Calculated properties

| Formula | Space group | Theory | Remark | Maximum zone-center phonon frequency (no LO-TO splitting) [cm-1] | expt. |
|---|---|---|---|---|---|
| stannite-type CuZn2GaS4 | - | DFT-r2SCAN | without LO-TO splitting | 354 | - |
| LiBe2(BO3)F2 | Ccc2 | r2SCAN+rVV10 | without LO-TO splitting | 1413 | - |
| Zr2VO5(PO4) | Aem2 | DFT-r2SCAN | without LO-TO splitting | 1223 | - |
| double perovskite Sr2CdWO6 | P21/c | DFT-r2SCAN | without LO-TO splitting | 816 | highest zone-centre phonon 824 cm⁻¹ (powder, Raman) |
| copper antimony disulfide | Cmc21 | DFT-r2SCAN | without LO-TO splitting | 334 | CuSbS2 (chalcostibite, Pnma): highest zone-centre phonon 335 cm⁻¹ (film, Raman) |
| sodium fluoborate | Pnma | DFT-r2SCAN | without LO-TO splitting | 1160 | - |
| potassium tetrafluoroindate | Cmc21 | DFT-r2SCAN | without LO-TO splitting | 549 | - |
| α-B2O3 | P3121 | DFT-HSE06 | without LO-TO splitting | 1511 | - |
| Cu5AuTa2Se8 | P-42m | r2SCAN+rVV10 | without LO-TO splitting | 276 | - |
| rubidium dibromoiodide | C2/m | r2SCAN+rVV10 | without LO-TO splitting | 168 | - |
| titania | Cmmm | DFT-r2SCAN | without LO-TO splitting | 677 | TiO2 (rutile, P42/mnm): highest zone-centre phonon 826 cm⁻¹ (B2g, highest Raman-active mode) |
| Na3Lu2(PO4)3 | C2/c | DFT-r2SCAN | without LO-TO splitting | 1163 | - |
| bismuth(III) telluride | P-3m1 | r2SCAN+rVV10 | without LO-TO splitting | 147 | Bi2Te3 (tetradymite, R-3m): highest zone-centre phonon 134 cm⁻¹ (Raman spectroscopy) |
| Li2MgBr4 | I-42m | r2SCAN+rVV10 | without LO-TO splitting | 353 | - |
| copper(I) tetracyanoborate | P-43m | r2SCAN+rVV10 | without LO-TO splitting | 2317 | - |
| MgTlAs | F-43m | r2SCAN+rVV10 | without LO-TO splitting | 207 | - |